Calculated properties

Task: estimate the HSE result for a substitutional F impurity at the O site (F_O) in tetragonal Mg2ZrO4 [#141] (1 in 16).
Answer: calculated width of the largest electronic gap close to E_F 3.846 eV, calculated HOMO-LUMO gap 1.648 eV, cell spin magnetic moment 1 μ_B and highest spin moment of any atom 0.224 μ_B

Q: What does HSE give for trigonal HfNiAuAl [#164]?
A: The near-Fermi-level density of states (DOS, window half-width ≈ 0.4 eV) is 0.327 states/eV per atom.

Q: What does r2SCAN+D3(BJ) give for As substituting for Te (site 7 of 8) in NbWMo2Te8 [Pm] (1 in 32)?
A: The near-Fermi-level density of states (DOS, window half-width ≈ 0.4 eV) is 0.329 states/eV per atom.

Task: estimate the GGA-PBEsol result for a neutral Si vacancy (5-fold site) in La2Pt4SnSi3 [P-4m2] (30-atom cell, from the pure elements).
Answer: formation enthalpy 2.9 eV

Task: estimate the r²SCAN result for the neutral Si self-interstitial (Si_i) in monoclinic TiSi3O8 [#5] (24-atom cell).
Answer: calculated width of the largest electronic gap close to E_F 2.587 eV and calculated HOMO-LUMO gap 1.360 eV

Task: estimate the DFT-LDA result for a neutral Ge vacancy defect (Vac_Ge) (site 4 of 4) in tetragonal ordered Ge0.6Si0.4 [#119] (30-atom cell).
Answer: calculated HOMO-LUMO gap 0.000 eV

Q: What does r²SCAN give for a (100)-cut slab of CaScSe2 (about 8 Å thick ({110} on the underlying cubic axes))?
A: The near-Fermi-level density of states (DOS, window half-width ≈ 0.2 eV) is 0.424 states/eV per atom.

Q: What does r²SCAN give for orthorhombic Ca2BiPO6 [#36]?
A: The calculated energy band gap is 4.0 eV.

Q: What does SevenNet-0 (machine-learned potential) give for a substitutional Nb impurity at the Mg site (Nb_Mg) in post-perovskite magnesium metagermanate [#63] (1 in 6)?
A: The substitution energy is 3.3 eV.

Q: What does HSE give for triclinic Cu2HPS4 [#1]?
A: The calculated energy band gap is 2.5 eV.

Q: What does LAK give for Re substituting for Si in tetragonal SiS2 [I-42d] (1 in 8)?
A: The cell spin magnetic moment is 1 μ_B, the highest spin moment of any atom is 0.751 μ_B and the median optical transition energy E_med is 6.674 eV.

Task: estimate the GGA-PBEsol result for Pd9GaSn2 [P4/mmm].
Answer: bulk modulus K 182 GPa

Task: estimate the SevenNet-l3i5 (machine-learned potential) result for monoclinic Ba2SiSSe3 [#11].
Answer: bulk modulus K 17 GPa

Task: estimate the MACE-MPA-0 (machine-learned potential) result for a substitutional Na impurity at the Li site (Na_Li) in LiNbO3-type LiUO3 (1 in 8).
Answer: substitution energy 0.6 eV

Task: estimate the HSE result for the (100) face of tetragonal Ti4MoC4 [#87] (10.1 Å film).
Answer: near-Fermi-level density of states (DOS, window half-width ≈ 0.2 eV) 0.325 states/eV per atom

Q: What does GGA-PBEsol give for a substitutional Ru impurity at the Mn site (Ru_Mn) (site 1 of 3) in monoclinic Li7Mn5O12 [#10] (1 in 10)?
A: The substitution energy is 2.2 eV.

Task: estimate the r2SCAN+D4 result for the (11-20) surface of Ga3AlP3Sb [R3m] (9.9 Å film).
Answer: ionization potential 5.1 eV

Q: What does r2SCAN+SOC give for a neutral Sn-on-Au antisite (site 3 of 3) in Pd7Au6Sn3 [P4/mmm] (32-atom cell)?
A: The near-Fermi-level density of states (DOS, window half-width ≈ 0.4 eV) is 0.338 states/eV per atom.

Q: What does GGA-PBEsol give for the (100) face of tetragonal URh2Ge2 [#129] (4.1 Å film) (remark: not the ground state)?
A: The surface energy γ is 1.4 J/m^2.

Task: estimate the r2SCAN+rVV10 result for Pd substituting for Pt in Rh7Pt [Fm-3m] (1 in 4).
Answer: near-Fermi-level density of states (DOS, window half-width ≈ 0.4 eV) 1.344 states/eV per atom

Task: estimate the HSE result for a neutral Zr vacancy defect (Vac_Zr) (site 1 of 2) in triclinic Lu4Zr3O12 [#2] (38-atom cell, from the pure elements) (remark: doubtful: two programs disagree under PBEsol).
Answer: formation enthalpy 17.0 eV

Q: What does r²SCAN give for the (100) face of tetragonal Cu3InSe4 [#121] (14.0 Å film)?
A: The avg. NN distance r_NN is 2.389 Å, the slab thickness d between the centres of the outermost atoms is 13.87 Å and the minimum atomic pair distance r_min is 2.282 Å.

Q: What does HSE give for a substitutional Sn impurity at the Ga site (Sn_Ga) in monoclinic Y3Pd4Ga4 [#12] (1 in 12) (remark: doubtful: it includes the strain energy of another functional's geometry)?
A: The substitution energy is 0.2 eV.

Task: estimate the HSE06+D3(BJ) result for a substitutional Nb impurity at the Sn site (Nb_Sn) in monoclinic ZrTi2SnS8 [#10] (1 in 4).
Answer: calculated width of the largest electronic gap close to E_F 0.539 eV and calculated HOMO-LUMO gap 0.000 eV

Task: estimate the r²SCAN result for Co2FeIn [Immm].
Answer: average volume per atom 13 Å^3/atom
Experimentally, Co2FeIn (Fm-3m) has a volume of 11.67 Å³/atom (diffraction).

Q: What does r²SCAN give for Sc substituting for La in La2NiO4 [Cmce] (25% Sc)?
A: The cell spin magnetic moment is 4 μ_B and the highest spin moment of any atom is 1.657 μ_B.

Task: estimate the r2SCAN+rVV10 result for a two-dimensional structure of CaO4Cl2.
Answer: calculated width of the largest electronic gap close to E_F 3.483 eV and calculated HOMO-LUMO gap 3.483 eV

Task: estimate the N12 result for orthorhombic VIn15 [#42] (middle pair) (remark: doubtful: it includes the strain energy of another functional's geometry).
Answer: defect–defect interaction energy (negative if attractive) -0.377 eV

Task: estimate the HSE result for the (010) face of monoclinic ordered In0.8Al0.2P0.4As0.6 [#8] (8.4 Å film).
Answer: surface energy γ 0.6 J/m^2

Task: estimate the HSE12s result for the (010) face of orthorhombic lithium zirconium oxide [#65] (9.5 Å film).
Answer: calculated energy band gap 5.6 eV
In experiments on bulk Li2ZrO3 (C2/c), the smallest direct gap is 5.5 eV (powder, UV-vis diffuse reflectance).

Task: estimate the MACE-MPA-0 (machine-learned potential) result for Mg3Au2In4 [C2/m] (remark: doubtful: it relaxed to a cell whose proportions differ from the given one's by over 8%).
Answer: average volume per atom 23 Å^3/atom

Task: estimate the r²SCAN result for orthorhombic Rh21NiPt2 [#71].
Answer: mass per unit volume 13.13 g/cm3, avg. NN distance r_NN 2.668 Å, a 5.383 Å, b lattice parameter 7.599 Å, unit-cell edge length c 16.14 Å and average distance between Pt and its 12 nearest neighbours 2.705 Å